First-principles data

compound, symmetry, system, method, remark, result, observed
Ag3Co3Sb4, No. 6, -, r²SCAN+rVV10, -, volume 17.9 Å³ per atom, -
TaRuAgO5, No. 74, -, r2SCAN, -, net moment 0.00 μB per atom, -
Ni3AlSn, P63/mmc, -, r2SCAN, -, energy of formation -0.22 eV per atom, -
Ag2YO4, No. 15, -, r2SCAN, -, bulk modulus 151 GPa, -
Pd2FeGe3, No. 62, -, PBEsol, -, density 9.16 g/cm³; energy above competing phases 21 meV/atom; states at Fermi level 0.36 per eV per atom, -
Mo5N6, P63/mcm, -, r2SCAN, -, density 8.16 g/cm³; cohesive energy 5.64 eV/atom; states at Fermi level 0.051 per eV per atom, -
TaSc2FeS6, No. 157, -, r²SCAN+rVV10, -, volume 19.6 Å³ per atom, -
W3Mn11N14, No. 5, (10-1) surface, r2SCAN, -, surface energy 1.80 J/m², -
WMn2O5, No. 2, -, r²SCAN+U, -, largest atomic moment 4.14 μB; magnetisation 0.00 T; lead of parallel spins over the best other order -29 meV per magnetic atom, -
Co2B (dicobalt boride), No. 140, (111) surface, r2SCAN, -, work function 4.70 eV, -
W2Re10C7, R-3m, (10-14) surface, r2SCAN, -, surface energy 3.73 J/m², -
MnTa2Ti, No. 216, -, r2SCAN, -, net moment 0.00 μB per atom, -
NbTi2NiN5, No. 2, -, r2SCAN, -, energy of formation -1.09 eV per atom, -
TiNiB6N6F6, No. 149, -, r2SCAN, the magnetic order is undecided, largest atomic moment 1.72 μB; magnetisation 0.11 T; lead of parallel spins over the best other order 0.0 meV per magnetic atom, -
ReSeS (rhenium selenide sulfide), No. 2, -, G0W0 with spin-orbit coupling, -, calculated band gap 1.58 eV, "ReSeS (alloy, P-1): optical gap = 1.39 eV (exciton peak in optical absorption)"
SiSe3, No. 14, -, r²SCAN+rVV10, -, energy of formation -0.33 eV per atom, -
MoTl2O6, No. 150, -, r2SCAN, -, density 8.38 g/cm³; energy above competing phases 61 meV/atom; cohesive energy 4.28 eV/atom, -
Cu2K3O5, No. 65, -, r²SCAN+U, -, largest atomic moment 0.92 μB; magnetisation 0.00 T; lead of parallel spins over the best other order -1 meV per magnetic atom, -
Mn4Ti4N, No. 53, -, r2SCAN, -, energy of formation -0.54 eV per atom, -
Ba3Sb2P4, No. 4, -, r2SCAN, -, calculated least direct gap 0.98 eV, -
Zr6O2N, Pnnm, (112) surface, r2SCAN, -, surface energy 1.84 J/m², -
Fe3MgO4, No. 10, -, r²SCAN+U, -, density 5.30 g/cm³; energy above competing phases 33 meV/atom, -
TaZr2BC2, No. 12, -, r2SCAN, -, density 8.77 g/cm³; cohesive energy 7.70 eV/atom; states at Fermi level 0.249 per eV per atom, -
TiHfSe3, No. 148, -, r²SCAN+rVV10, -, volume 22.5 Å³ per atom, -